## ordered Si0.75Ge0.25O2 (P3m1, no. 156)
SevenNet-l3i5 (machine-learned potential) results
enthalpy of formation: -2.46 eV per atom

## AlH3 (Fd-3m, no. 227)
DFT-PBEsol results
enthalpy of formation: -0.02 eV per atom
observed: formation enthalpy = -8.001 kJ/mol (powder, DSC)

## NiPdGeSi (Pmn21, no. 31)
SevenNet-l3i5 (machine-learned potential) results
enthalpy of formation: -0.42 eV per atom

## In4CuAu (I422, no. 97)
DFT-PBEsol results
enthalpy of formation: -0.11 eV per atom

## Pt3Te5Se (R3, no. 146)
PBE+D3(BJ) results
enthalpy of formation: -0.39 eV per atom

## Fe3W3Ge2 (Pmmm, no. 47)
DFT-PBEsol results
remark: doubtful: it includes the strain energy of another functional's geometry
enthalpy of formation: 0.14 eV per atom

## Mo4S4Se3Te (Pm)
PET-OMAD-S+D3(BJ) (machine-learned potential) results
enthalpy of formation: -0.83 eV per atom

## W3Ta2 (Fmmm, no. 69)
PET-OMat-S (machine-learned potential) results
enthalpy of formation: -0.04 eV per atom

## ordered Hf0.75Zr0.25Se2 (P-3m1, no. 164)
MACE-MPA-0+D3(BJ) (machine-learned potential) results
enthalpy of formation: -1.37 eV per atom

## Al5ScN6 (C2/m, no. 12)
SevenNet-0+D3(BJ) (machine-learned potential) results
enthalpy of formation: -1.49 eV per atom

## Nb4TaTiN6 (P3m1, no. 156)
PET-MAD-S 1.6 (machine-learned potential) results
enthalpy of formation: -1.45 eV per atom

## Nb5S8 (C2/m, no. 12)
SevenNet-l3i5 (machine-learned potential) results
remark: doubtful: it includes the strain energy of another functional's geometry
enthalpy of formation: -1.06 eV per atom